Computed values

formula, space group, case, functional, result, measured
SiGe, Pmm2, +1.5% biaxial strain in the (001) plane, PBE, "hole mass (harmonic mean over directions) 0.150 m_e; energy relative to the unstrained cell 4.355 meV/atom; mean in-plane stress, positive in tension 2.065 GPa", -
InAlO3, R3c, -, LAK, mean electron effective mass 0.31 electron masses, -
BiWVO6, C2/m, -, PBE+U, net magnetic moment 0.22 μB per atom, -
Sr2ZnReO6, Fm-3m, -, PBEsol, volume 12.4 Å³ per atom, Sr2ZnReO6 (I4/m): volume 12.46 Å³/atom (diffraction)
Sn3GeO8, Pmmm, -, rigid-ion Morse (force field), volume 11.3 Å³ per atom, -
antiperovskite La3AlC, -, "biaxial ε∥ = -3%, (001) plane", PBE, density 5.616 g/cm³; mean distance to the nearest neighbour 2.757 Å; shortest distance from C to its first shell of neighbours 2.523 Å; longest distance from C to its first shell of neighbours 2.646 Å; strain normal to the (001) plane 1.710 %, -
Hf3NbN4, P4/mmm, -, PBE, formation energy -1.55 eV per atom, -
Co7Cu3, Amm2, -, MEAM (force field), volume 11.4 Å³ per atom, -